formula; space group; system; theory; result; expt.
lead diselenide; Pnnm; -; DFT-HSE06; "a-axis length 5.697 Å; cell length b 7.381 Å; lattice parameter c 4.588 Å; density 6.286 g/cm³; nearest-neighbor distance averaged over all atoms 2.593 Å; mean Se NN distance 2.353 Å"; -
orthorhombic Cu2GeSe3; Imm2; -; DFT-r2SCAN; "a-axis length 3.988 Å; cell length b 11.72 Å; lattice parameter c 5.538 Å; density 5.600 g/cm³; nearest-neighbor distance averaged over all atoms 2.386 Å; Se–neighbour distance averaged over the 4 closest atoms 2.413 Å"; a = 3.953, b = 11.865 Å (polycrystal, powder XRD, on the paper's own axes), density 5.57 g/cm³
wurtzite CdSe; P63mc; -; DFT-HSE06; "a-axis length 4.349 Å; lattice parameter c 7.089 Å; density 5.474 g/cm³; nearest-neighbor distance averaged over all atoms 2.660 Å; Se–neighbour distance averaged over the 4 closest atoms 2.662 Å"; a = 4.3, c = 7.01 Å (wurtzite, 300 K), density 5.67 g/cm³ (hexagonal)
MoPd2; I4/mmm; -; DFT-r2SCAN; "a-axis length 2.742 Å; lattice parameter c 11.92 Å; density 11.45 g/cm³; nearest-neighbor distance averaged over all atoms 2.741 Å; Pd–neighbour distance averaged over the 12 closest atoms 2.776 Å"; -
Ba₄SbBiO; I4mm; -; DFT-HSE06; "a-axis length 5.251 Å; lattice parameter c 18.84 Å; density 5.727 g/cm³; nearest-neighbor distance averaged over all atoms 3.025 Å; mean Ba NN distance 2.844 Å"; -
PbZnSbF; P4/nmm; -; DFT-r2SCAN; "a-axis length 4.235 Å; lattice parameter c 9.718 Å; density 7.876 g/cm³; nearest-neighbor distance averaged over all atoms 2.650 Å; Pb–neighbour distance averaged over the 4 closest atoms 2.562 Å"; -
CdZn₅S₆; R3; -; DFT-r2SCAN; "a-axis length 6.693 Å; lattice parameter c 18.98 Å; density 4.274 g/cm³; nearest-neighbor distance averaged over all atoms 2.348 Å; S–neighbour distance averaged over the 4 closest atoms 2.371 Å"; -
Nb₃Ta₂Mo₂; R3̄m; -; DFT-r2SCAN; "a-axis length 4.607 Å; lattice parameter c 19.68 Å; density 11.47 g/cm³; nearest-neighbor distance averaged over all atoms 2.743 Å; Ta–neighbour distance averaged over the 14 closest atoms 3.007 Å"; -
B2 cobalt aluminide; -; -; DFT-PBEsol; "a-axis length 2.823 Å; density 6.344 g/cm³; nearest-neighbor distance averaged over all atoms 2.444 Å; Co–neighbour distance averaged over the 8 closest atoms 2.444 Å"; a = 2.86 Å, density 6.07 g/cm³ (pycnometric)
Li₂ReS₃; R3̄c; -; DFT-r2SCAN; "a-axis length 6.040 Å; lattice parameter c 16.71 Å; density 5.590 g/cm³; nearest-neighbor distance averaged over all atoms 2.429 Å; Re–neighbour distance averaged over the 6 closest atoms 2.413 Å"; -
NiAs-type IrSn; P6₃/mmc; -; DFT-r2SCAN; "a-axis length 3.997 Å; lattice parameter c 5.636 Å; density 13.25 g/cm³; nearest-neighbor distance averaged over all atoms 2.704 Å; Sn–neighbour distance averaged over the 6 closest atoms 2.704 Å"; a = 3.99, c = 5.57 Å (NiAs type (B8))
MnNiS₂; P4̄m2; -; r2SCAN+rVV10; "a-axis length 3.561 Å; lattice parameter c 5.052 Å; density 4.608 g/cm³; nearest-neighbor distance averaged over all atoms 2.181 Å; S–neighbour distance averaged over the 4 closest atoms 2.181 Å"; -
rock-salt indium monoselenide; Fm3̄m; -; DFT-r2SCAN; "a-axis length 5.861 Å; density 6.392 g/cm³; nearest-neighbor distance averaged over all atoms 2.931 Å; In–neighbour distance averaged over the 6 closest atoms 2.931 Å"; InSe (phase not stated): density 5.55 g/cm³
HfSSe; -; 2D sheet, two layers, turned 180°, Se over Hf; r2SCAN+D3(BJ); "a-axis length 3.686 Å; nearest-neighbor distance averaged over all atoms 2.579 Å; distance between the outermost atomic planes 9.121 Å; distance between the centres of the two layers 6.138 Å"; -
Hf₂InN; R3̄m; -; DFT-r2SCAN; "a-axis length 3.219 Å; lattice parameter c 22.29 Å; density 12.10 g/cm³; nearest-neighbor distance averaged over all atoms 2.451 Å; Hf–neighbour distance averaged over the 3 closest atoms 2.239 Å"; -
MgIr₂Sn₂; Pmmn; -; DFT-r2SCAN; "a-axis length 4.328 Å; cell length b 4.454 Å; lattice parameter c 9.762 Å; density 11.40 g/cm³; nearest-neighbor distance averaged over all atoms 2.698 Å; Mg–neighbour distance averaged over the 12 closest atoms 2.954 Å"; -
Sc₄RuCo; I422; -; DFT-r2SCAN; "a-axis length 6.311 Å; lattice parameter c 5.775 Å; density 4.907 g/cm³; nearest-neighbor distance averaged over all atoms 2.732 Å; Ru–neighbour distance averaged over the 10 closest atoms 2.763 Å"; -
ordered Cd₀.₅Hg₀.₅Se; R3̄m; -; DFT-r2SCAN; "a-axis length 4.043 Å; lattice parameter c 19.82 Å; density 8.360 g/cm³; nearest-neighbor distance averaged over all atoms 2.849 Å; Se–neighbour distance averaged over the 6 closest atoms 2.860 Å"; -
Zn₂Pt₃; R3̄m; -; DFT-r2SCAN; "a-axis length 2.785 Å; lattice parameter c 33.05 Å; density 16.06 g/cm³; nearest-neighbor distance averaged over all atoms 2.653 Å; Zn–neighbour distance averaged over the 12 closest atoms 2.721 Å"; -
FeNi2W; P4/mmm; -; DFT-PBEsol; "a-axis length 3.490 Å; lattice parameter c 3.747 Å; density 12.99 g/cm³; nearest-neighbor distance averaged over all atoms 2.468 Å; W–neighbour distance averaged over the 12 closest atoms 2.530 Å"; -
Hf₂Zr₂S₇Te; Cm; -; r2SCAN+D3(BJ); "a-axis length 25.08 Å; cell length b 3.683 Å; lattice parameter c 6.372 Å; density 5.194 g/cm³; nearest-neighbor distance averaged over all atoms 2.564 Å; β (conventional cell) 104.5 degrees"; -
YSn; Cmcm; -; DFT-r2SCAN; "a-axis length 4.495 Å; cell length b 11.42 Å; lattice parameter c 4.291 Å; density 6.259 g/cm³; nearest-neighbor distance averaged over all atoms 3.064 Å; Sn–neighbour distance averaged over the 9 closest atoms 3.178 Å"; -
HfFeIrGa; F4̄3m; -; DFT-HSE06; "a-axis length 6.143 Å; density 14.22 g/cm³; nearest-neighbor distance averaged over all atoms 2.660 Å; Ga–neighbour distance averaged over the 8 closest atoms 2.660 Å"; -
HfGe; Pnma; -; DFT-r2SCAN; "a-axis length 6.957 Å; cell length b 3.921 Å; lattice parameter c 5.326 Å; density 11.48 g/cm³; nearest-neighbor distance averaged over all atoms 2.683 Å; Hf–neighbour distance averaged over the 7 closest atoms 2.800 Å"; a = 7.066 Å (polycrystal, powder X-ray diffraction, on the paper's own axes)